DFT results

alane [Pnnm, orthorhombic], (010) in-plane biaxial strain of -4.5% / HSE06@PBE (remark: doubtful: the step to a band edge, which was taken from another method's bands, may not hold here) / computed Eg (direct) 4.894 eV; vs experiment: unstrained AlH3 (R-3c): optical gap = 3.72 eV (powder, UV-vis diffuse reflectance absorption edge)
In₃Ag₅O₄ [C2/m, monoclinic] / PBE / average nearest-neighbor distance at the 2-coordinate Ag site 2.096 angstrom
CuAsH₄ [Cmmm, orthorhombic] / LDA / DOS at the Fermi level 0.168 states/eV per atom
ordered K₀.₅Na₀.₅Ta₀.₅Nb₀.₅O₃ [Pmmm, orthorhombic] / PBEsol / minimum optical phonon frequency ω_min at the Γ point (imaginary modes negative) -81.96 cm⁻¹
CuCrS2 [R3m] / LDA / volume 15.3 Å3/atom; vs experiment: volume = 16.20 Å³/atom (4 K, diffraction)
Ge4SnSiN8 [R3m], -0.5% biaxial strain in the (0001) plane / PBEsol / computed bandgap energy 1.52 eV
zinc-blende NbN [F-43m] / PBEsol / density of states within about 0.2 eV of the Fermi energy 0.672 states/eV per atom / Fermi velocity averaged over the Fermi surface 3.819 10⁵ m/s / relative energy (rocksalt phase = 0) 337.2 meV atom⁻¹
H4NiO2BrCl [Cm] / PBE+U / computed bandgap energy 2.88 eV
ordered Ge₀.₉Sn₀.₁ [R3m, rhombohedral] / LDA / computed bandgap energy 0.00 eV; vs experiment: Ge0.9Sn0.1 (alloy, Fd-3m): smallest direct gap = 0.53 eV (film, 59 nm, 82 K, photovoltage spectroscopy)
Mg₂ZnS₃ [P3̄m1, trigonal] / PBE / volume 17.4 Å3/atom
tantala [I4/mmm, tetragonal] / PBE / volume 19.0 Å3/atom; vs experiment: Ta2O5 (Pmmm): volume = 12.73 Å³/atom (diffraction)
MnPC [Pmm2] / PBEsol (remark: doubtful: it includes the strain energy of another functional's geometry) / formation energy from the elements 0.53 eV per atom